Simulation summary

At the r2SCAN level, Hf$_{3}$Zr$_{2}$Fe$_{2}$ (20$\bar{1}$) [C2/m] (terminated by half a plane of Zr, with Hf beneath) shows a surface energy of 1.94 J m-2.
According to HSE06, Be$_{Si}$–Al$_{Si}$ in 4H-SiC has an acceptor level (0/-1) above E$_{v}$ of 0.25 eV, an acceptor level (0/-1) below E$_{c}$ of 2.89 eV, a double acceptor level (-1/-2) above E$_{v}$ of 0.86 eV, a double acceptor level (-1/-2) below E$_{c}$ of 2.28 eV, a triple acceptor level (-2/-3) above E$_{v}$ of 1.69 eV and a triple acceptor level (-2/-3) below E$_{c}$ of 1.45 eV.
At the r2SCAN level, a neutral Cu vacancy in CuPS3 [P42/mnm] (Cu-rich) shows an energy of formation with atoms fixed at their unrelaxed positions of 1.19 eV.
According to r2SCAN with HSE06 band edges, Mo$_{Ta}$ in Ta$_{2}$Pd$_{3}$Se$_{8}$ [Pbam] has a no-phonon line energy for hole trapping by the defect in charge state 0 of 0.80 eV, a relaxation energy for hole capture in charge state 0 of 0.05 eV, a luminescence band maximum for radiative capture of a hole by the defect with charge 0 of 0.75 eV and a spectral width of the emission at T = 300 K (h⁺ capture, initial q = 0) of 0.12 eV.
According to HSE06, Y$_{Zr}$–Sr$_{Zr}$ in monoclinic ZrO$_{2}$ has a binding energy of the complex (energy released on pairing) for (Sr$_{Zr}$–Y$_{Zr}$)$^{-3}$ from Sr$_{Zr}^{-2}$ + Y$_{Zr}^{-1}$ of -0.29 eV.
In experiments on SrGeO3 (C2/c), the volume is 15.91 Å³/atom (293 K, diffraction). According to r2SCAN, SrGeO3 [Pm-3m] has a V/N of 11.0 A^3/atom.
According to HSE06, Cu$_{2}$CdSnSe$_{2}$S$_{2}$ (100) [Fmm2] (CdSnS$_{2}$-terminated, with Cu$_{2}$Se$_{2}$ beneath, from the bulk band edges) has an E$_{vac}$ − E$_{CBM}$ of 4.51 eV.
According to HSE06, NiAs-type NiSe (10$\bar{1}$0) (Se-terminated, with 2 Ni beneath, from the bulk band edges) has an E$_{vac}$ − E$_{VBM}$ of 5.82 eV.